First-principles data

PBEsol predicts that Sn2In4Ag2Au3Cu [Fmm2] has a cell volume per atom of 22 Å³ per atom. PBEsol predicts that Na3HClF [C2/m] has a cell volume per atom of 16 Å³ per atom. PET-OMat-S (machine-learned potential) gives CdMgCs2Sb2 [P-4m2] a cell volume per atom of 38 Å³ per atom. BEEF-vdW gives WTa2ZrC4 [C2/m] a cell volume per atom of 11 Å³ per atom. PBEsol predicts that Al2IrCd [Cmcm] has a cell volume per atom of 17 Å³ per atom. MACE-MPA-0 (machine-learned potential) gives Au6Pd2Sr7Ba [Fmm2] a cell volume per atom of 30 Å³ per atom. PBEsol predicts that Co2Fe [P-3m1] has a cell volume per atom of 11 Å³ per atom. r2SCAN gives HfRe2 [P63/mmc] a cell volume per atom of 17 Å³ per atom. r2SCAN gives TiTa2Ba3O9 [P-3m1] a cell volume per atom of 13 Å³ per atom. r2SCAN gives Co2VSiGe [Cmcm] a cell volume per atom of 13 Å³ per atom. PBEsol predicts that YCuS2 [P212121] has a cell volume per atom of 19 Å³ per atom. In experiments on YCuS2 (Pnma), the volume is 21.06 Å³/atom (diffraction). PBEsol gives Nb2FePtSn2 [I-42d] a cell volume per atom of 19 Å³ per atom. rev-vdW-DF2 gives rock-salt lead(II) sulfide a cell volume per atom of 27 Å³ per atom. Measurements on it find a volume of 26.15 Å³/atom (diffraction). PBEsol gives NiCo3 [P6_3/mmc] a cell volume per atom of 10 Å³ per atom. MACE-MPA-0 (machine-learned potential) gives Cu2NiCo [R-3m] a cell volume per atom of 11 Å³ per atom. PET-MAD-S 1.6 (machine-learned potential) predicts that Al2GaB2N5 [Imm2] has a cell volume per atom of 9 Å³ per atom. r²SCAN+D3(BJ) predicts that Ga5InTeS5 [Cm] has a cell volume per atom of 24 Å³ per atom. HSE06 gives AgScTe2 [P2/m] a cell volume per atom of 29 Å³ per atom. PBEsol predicts that Pt8Te [I4/mmm] has a cell volume per atom of 16 Å³ per atom. SevenNet-l3i5 (machine-learned potential) gives CsH2AsO4 (CDA) [Fdd2] a cell volume per atom of 17 Å³ per atom. As measured, it has a volume of 15.72 Å³/atom (diffraction). r2SCAN gives Al3Au2PtTi2Hf [Amm2] a cell volume per atom of 17 Å³ per atom. r2SCAN predicts that Sc5As4S [Immm] has a cell volume per atom of 20 Å³ per atom. r2SCAN predicts that Cs2CaH4 [I4/mmm] has a cell volume per atom of 23 Å³ per atom. PET-OMat-S (machine-learned potential) predicts that In2Cu4TiSc [P4/mmm] has a cell volume per atom of 17 Å³ per atom. PBEsol gives AuMnSb [F-43m] a cell volume per atom of 21 Å³ per atom. Measurements on AuMnSb (F-43m) find a volume of 21.58 Å³/atom (diffraction). PET-OMat-S (machine-learned potential) gives ZnCd3TeSe3 [Cm] a cell volume per atom of 30 Å³ per atom. N12 gives PdNiPt2Zr4 [Pm] a cell volume per atom of 18 Å³ per atom. r²SCAN+D3(BJ) predicts that Ba3SiS2O3 [R3m] has a cell volume per atom of 23 Å³ per atom. HSE06 gives Mg6Ca3SbP2As3 [P31m] a cell volume per atom of 24 Å³ per atom. r2SCAN gives AlMo2 [P-3m1] a cell volume per atom of 15 Å³ per atom. PET-OMAD-S+D3(BJ) (machine-learned potential) predicts that V2SrBa2O8 [R-3m] has a cell volume per atom of 15 Å³ per atom. r2SCAN predicts that LaY2Fe2Ni7 [C2] has a cell volume per atom of 15 Å³ per atom.